PET-OMAD-S (machine-learned potential) gives TiZrHf₂Ba₄O₁₂ [I4mm] (under uniaxial strain of -1.5% in the [100] direction) a volume of 13.8 Å³/atom.

PET-OMAD-S (machine-learned potential) gives ZrMoC2 [P4/mmm] (+1.5% biaxial strain in the (001) plane) a volume of 11.6 Å³/atom.

PBEsol predicts that zinc-blende cadmium(II) sulfide [F4̄3m] (at 6 GPa) has a volume of 22.9 Å³/atom. In the lab, CdS (F-43m) at ambient pressure shows a volume of 24.81 Å³/atom (diffraction).

r²SCAN gives tetragonal potassium hexachlorostannate(IV) a volume of 27.9 Å³/atom. Measurements on it find a volume of 27.61 Å³/atom (diffraction).